rutile SnO2 (space group P42/mnm)
functional: PBEsol
remark: without LO-TO splitting
highest phonon wavenumber at q = 0 (without LO–TO splitting): 733 cm-1
lab value: highest zone-centre phonon = 777 cm⁻¹ (rutile, single crystal, B2g mode)

diamond cubic elemental tin
functional: GFN1-xTB (tight binding)
remark: without LO-TO splitting
highest phonon wavenumber at q = 0 (without LO–TO splitting): 214 cm-1
lab value: Sn (alpha (diamond cubic), Fd-3m): highest zone-centre phonon = 196.7 cm⁻¹ (film, 300 K, Raman mapping)

ZnBeSe2 (space group R3m, no. 160), +0.5% isotropic strain within the (0001) plane
functional: PBEsol
remark: without LO-TO splitting
highest phonon wavenumber at q = 0 (without LO–TO splitting): 513 cm-1

SnKAs (space group P63mc, no. 186)
functional: PET-OMAD-S+D3(BJ) (machine-learned potential)
remark: without LO-TO splitting
highest phonon wavenumber at q = 0 (without LO–TO splitting): 221 cm-1

rhombohedral lanthanum aluminium oxide (space group R-3c, no. 167), under 4.5 GPa pressure
functional: PBEsol
remark: without LO-TO splitting
highest phonon wavenumber at q = 0 (without LO–TO splitting): 782 cm-1

γ-titanium monoaluminide (space group P4/mmm, no. 123), +3% equibiaxial strain in (001), other strain components zero
functional: PET-MAD-S 1.6 (machine-learned potential)
remark: without LO-TO splitting
highest phonon wavenumber at q = 0 (without LO–TO splitting): 307 cm-1

MoTiN (space group P3m1, no. 156)
functional: PET-OMat-S (machine-learned potential)
remark: without LO-TO splitting
highest phonon wavenumber at q = 0 (without LO–TO splitting): 577 cm-1

rock-salt ScS (space group Fm-3m), at 4 GPa
functional: MACE-MPA-0 (machine-learned potential)
remark: without LO-TO splitting
highest phonon wavenumber at q = 0 (without LO–TO splitting): 310 cm-1

CoRuSi2 (space group P4/mmm, no. 123)
functional: PET-OMat-S (machine-learned potential)
remark: without LO-TO splitting
highest phonon wavenumber at q = 0 (without LO–TO splitting): 454 cm-1

GaAu2Hf (space group Fm-3m, no. 225)
functional: PET-OMAD-S (machine-learned potential)
remark: without LO-TO splitting
highest phonon wavenumber at q = 0 (without LO–TO splitting): 120 cm-1

CaAl2Se4 (space group I-4)
functional: PBEsol
remark: without LO-TO splitting
highest phonon wavenumber at q = 0 (without LO–TO splitting): 384 cm-1

hexagonal titanium diboride, -1.2% axial strain in the [1-100] direction
functional: PBEsol
remark: without LO-TO splitting
highest phonon wavenumber at q = 0 (without LO–TO splitting): 938 cm-1

AlWZrC (space group P63mc, no. 186)
functional: PBEsol
remark: without LO-TO splitting
highest phonon wavenumber at q = 0 (without LO–TO splitting): 660 cm-1

scheelite strontium tungsten oxide (space group I41/a, no. 88)
functional: PBEsol
remark: without LO-TO splitting
highest phonon wavenumber at q = 0 (without LO–TO splitting): 912 cm-1
lab value: highest zone-centre phonon = 921 cm⁻¹ (room-temperature Raman scattering)

β-cobalt monoaluminide, under 3 GPa pressure
functional: LDA
remark: without LO-TO splitting
highest phonon wavenumber at q = 0 (without LO–TO splitting): 356 cm-1

Cu3Au-type Ir3Nb
functional: PET-OMAD-S (machine-learned potential)
remark: without LO-TO splitting
highest phonon wavenumber at q = 0 (without LO–TO splitting): 164 cm-1

antifluorite dimagnesium stannide, under 1 GPa pressure
functional: PBEsol
remark: without LO-TO splitting
highest phonon wavenumber at q = 0 (without LO–TO splitting): 223 cm-1
lab value: Mg2Sn (antifluorite, Fm-3m) at ambient pressure: highest zone-centre phonon = 221 cm⁻¹ (ceramic, 300 K, Raman spectroscopy)

hexagonal hafnium diboride
functional: PBEsol
remark: without LO-TO splitting
highest phonon wavenumber at q = 0 (without LO–TO splitting): 825 cm-1

PtRb2S2 (space group Immm, no. 71)
functional: PBEsol
remark: without LO-TO splitting
highest phonon wavenumber at q = 0 (without LO–TO splitting): 349 cm-1

LiGa (space group Fd-3m), -2% biaxial strain in the (001) plane
functional: MACE-MPA-0 (machine-learned potential)
remark: without LO-TO splitting
highest phonon wavenumber at q = 0 (without LO–TO splitting): 344 cm-1

potassium azide (space group R-3m, no. 166)
functional: SevenNet-l3i5 (machine-learned potential)
remark: without LO-TO splitting
highest phonon wavenumber at q = 0 (without LO–TO splitting): 2180 cm-1
lab value: KN3 (I4/mcm): highest zone-centre phonon = 2002 cm⁻¹ (infrared)

MoWCSi (space group P3m1, no. 156)
functional: PBEsol
remark: without LO-TO splitting
highest phonon wavenumber at q = 0 (without LO–TO splitting): 617 cm-1

Pt2Cu3 (space group P-3m1)
functional: PBEsol
remark: without LO-TO splitting
highest phonon wavenumber at q = 0 (without LO–TO splitting): 261 cm-1

fluorite-type CoSi2 (space group Fm-3m), +1.5% uniaxial strain along [001]
functional: GFN1-xTB (tight binding)
remark: without LO-TO splitting
highest phonon wavenumber at q = 0 (without LO–TO splitting): 338 cm-1